| crystal | space group | case | method | remark | result | experimental value |
|---|---|---|---|---|---|---|
| WSTe | - | sheet, two layers, turned 180°, S over W | PBE+D3(BJ) | doubtful | ionisation energy 3.14 eV | - |
| FeRuSiP | Pm | superlattice with 1/1 periodicity | SevenNet-l3i5 (machine-learned potential) | - | bulk modulus 221 GPa | - |
| face-centered cubic Li | - | - | r²SCAN+D4 | - | cell volume per atom 20.1 A^3/atom | volume 21.35 Å³/atom (diffraction) |
| InGaAl2P4 | Pm | superlattice with 1/1 periodicity | DFT (LDA) | - | mass density 3.566 g/cm³; average distance from each atom to its closest neighbor 2.365 Å; a-axis length 6.418 Å; unit-cell parameter b 3.896 Å; unit-cell edge length c 6.749 Å; β (conventional cell) 90.10 deg | - |
| Hf4CN | P-421m | superlattice with 2/2 periodicity | MACE-MPA-0 (machine-learned potential) | - | cell volume per atom 15.9 A^3/atom | - |
| BP | - | 2D slab, parallel bilayer, B-on-B stacking | revTPSS | - | electron affinity χ 4.40 eV | - |
| ScSbSeTe2 | - | 2D slab, bilayer, twist angle 180°, Se above subsurface Te | r²SCAN+rVV10 | doubtful | electron affinity χ 5.58 eV | - |
| ScNbRuFe | P4mm | - | DFT-PBE | - | net magnetization 0.04 μB per atom | - |
| Nb6InPt | P-4m2 | 2 + 2 superlattice | rSCAN | - | near-Fermi-level density of states (DOS, window half-width ≈ 0.4 eV) 0.969 states/eV per atom | - |
| Sc2AlGaN4 | Cm | 1 + 1 superlattice | SevenNet-0 (machine-learned potential) | - | polycrystalline shear modulus in the Voigt-Reuss-Hill approximation 119.9 GPa; VRH-averaged elastic modulus E 303.1 GPa; maximum zone-centre vibrational frequency of the computational cell 712.5 cm⁻¹ | - |
| FeNiSeTe | P3m1 | superlattice with 1/1 periodicity | PET-OMat-S (machine-learned potential) | - | formation energy from the elements -0.05 eV/atom | - |
| Ag2Cu2NiPdSn2 | Pm | superlattice with 1/1 periodicity | PET-OMat-S (machine-learned potential) | - | cell volume per atom 16.1 A^3/atom | - |